Compound & Space group & Case & Theory & Remark & Result & measured \\
\hline
Pd & Fm-3m & Pt substituting for Pd, 1 in 27 & SevenNet-0 (machine-learned potential) & - & ΔE_sub -0.07 eV & - \\
BiSb & R3m & - & LAK & doubtful: the gap is so narrow that the bands may be crossed or inverted & theoretical min. direct gap 0.447 eV & - \\
MoSiC2 & P3m1 & B substituting for Si (site 2 of 2), 1 in 8 & SCAN & - & electronic density of states near the Fermi level (within about 0.4 eV) 0.391 states/eV per atom & - \\
WMoSi4 & - & (010) film, about 8 Å thick ({001} on the underlying tetragonal axes), with As for the outermost Si & revPBE+SOC & - & work function 4.67 eV & - \\
Ca2Cl3Br & No. 187 & (11-20) facet, d_slab = 9.4 Å & DFT (PBEsol) & - & electron affinity (EA) 2.00 eV & - \\
ScAlN2 & No. 166 & Pb-for-Sc substitution, in-plane biaxial strain of +2%, (0001) orientation (pseudocubic {111}), 1-in-8 substitution & DFT (PBEsol) & doubtful: it includes the strain energy of another functional's geometry & ΔE_sub 7.91 eV & - \\
α-quartz SiO2 & P3221 & (0001) surface, 9.2 Å film & HSEsol & - & theoretical energy band gap 5.18 eV & bulk SiO2 (quartz, P3121): band gap 9.0 eV (approximate) \\
LiBiSeTe & No. 31 & (100) facet, d_slab = 8.9 Å & DFT-LDA & doubtful: it includes the strain energy of another functional's geometry & surface energy 0.35 J/m2 & - \\
Ge2AsP & No. 8 & two-dimensional crystal, layer count 1 & DFT-LDA & doubtful: it includes the strain energy of another functional's geometry & E_form 0.07 eV atom⁻¹ & - \\
MgNiH2 & No. 123 & neutral Ni vacancy, biaxially strained by +1% in the (001) plane (ordered-cell indices), supercell of 32 atoms & vdW-DF-cx & - & electronic density of states near the Fermi level (within about 0.4 eV) 0.159 states/eV per atom & - \\
Bi6Te6SeS2 & - & two-dimensional crystal & DFT (PBE) & - & electron affinity (EA) 4.46 eV & - \\
Ga2Cu & - & (110)-cut slab, thickness of about 10 Å, with substitution of the outermost Ga by Co & DFT (PBEsol) & - & magnetic moment 0.43 Bohr magnetons per atom & - \\
SrCuOS & No. 6 & Se-for-S substitution (next to 1 Cu), 1/8 substitution & DFT-LDA & - & ΔE_sub 0.48 eV & - \\
Ta2PdSe6 & No. 12 & - & rev-vdW-DF2 & - & E_form -0.68 eV atom⁻¹ & - \\
Hf2Zr2CN3 & No. 187 & neutral N on the C site, 32-atom simulation cell, with respect to the elemental phases & DFT (PBE) & doubtful: it includes the strain energy of another functional's geometry & defect formation enthalpy ΔHf -2.03 eV & - \\
LaYAl2O6 & R32 & - & DFT (PBEsol) & - & cell length a 5.310 angstrom; cell parameter along the c axis 12.85 angstrom & - \\
GaAl2P3 & No. 156 & (11-20) facet, d_slab = 3.9 Å & DFT (PBEsol) & - & IP 5.88 eV & - \\
epsilon-Cu3Sn & No. 59 & - & DFT (PBEsol) & - & electronic density of states near the Fermi level (within about 0.4 eV) 0.264 states/eV per atom & - \\
Sb2O2BrI & P4mm & sheet, 1 layer & PBE+D3(BJ) & - & hole effective mass mh* harmonically averaged over directions 0.409 m_e & - \\
Li3PS4 & I-42m & neutral P-on-S antisite, 32-atom cell & DFT (PBE) & - & total spin moment per cell 1 Bohr magnetons; largest atomic spin magnetic moment 0.807 Bohr magnetons & - \\
D023 ZrAl3 & No. 139 & neutral Al vacancy (site 3 of 3), 32 atoms per supercell & r2SCAN meta-GGA & - & electronic density of states near the Fermi level (within about 0.4 eV) 0.267 states/eV per atom & - \\
NbSiC2 & No. 186 & - & BLYP & - & electronic density of states near the Fermi level (within about 0.4 eV) 0.423 states/eV per atom & - \\
ScAu3 & No. 194 & neutral Sc vacancy, 24 atoms per supercell & DFT (PBE) & - & electronic density of states near the Fermi level (within about 0.4 eV) 0.512 states/eV per atom & - \\
YNbC2 & No. 166 & neutral C vacancy, 28-atom simulation cell, with respect to the elemental phases & PET-OMat-S (machine-learned potential) & - & defect formation enthalpy ΔHf -0.13 eV & - \\
RbSn2AsBr2 & No. 187 & neutral Sn vacancy, 24-atom simulation cell, with respect to the elemental phases & PET-OMat-S (machine-learned potential) & - & defect formation enthalpy ΔHf 0.36 eV & - \\
NbWSe4 & P-6m2 & Sb substituting for W, 1 in 4 & DFT (PBE) & doubtful: it includes the strain energy of another functional's geometry & ΔE_sub 3.57 eV & - \\
Pt2GeSi & P21/m & Zn substituting for Pt (site 2 of 2), 25% Zn & DFT (PBE) & - & electronic density of states near the Fermi level (within about 0.4 eV) 0.296 states/eV per atom & - \\
BiSbS3 & Cm & - & PBE+D3(BJ) & - & average volume per atom 24.2 Å³ per atom & - \\
Si & P-1 & neutral Si vacancy (site 4 of 4), 32-atom cell, from the pure elements & PET-OMAD-S (machine-learned potential) & - & defect formation enthalpy ΔHf 2.53 eV & - \\
Ge5Si & No. 44 & (100) facet, H-passivated thin film, t = 8.0 Å & DFT-LDA & - & electron affinity (EA) 2.95 eV & - \\
ZrRuN2 & No. 166 & (11-20) facet, d_slab = 9.9 Å & DFT (PBEsol) & - & work function 3.90 eV & - \\
Ruddlesden-Popper Ba2PbO4 & No. 139 & - & DFT (PBEsol) & - & theoretical energy band gap 1.27 eV & optical gap 1.45 eV (from a Tauc plot, at an unstated temperature, by diffuse reflectance, on a powder) \\